- Na2Mn3Cl8 [R-3m, No. 166]: HSE06 hybrid DFT cell volume per atom 25 Å3/atom [experiment: volume = 24.19 Å³/atom (diffraction)]
- Y2Rh3Si5 [Ibam, No. 72]: r2SCAN meta-GGA magnetic moment 0.0 Bohr magnetons per atom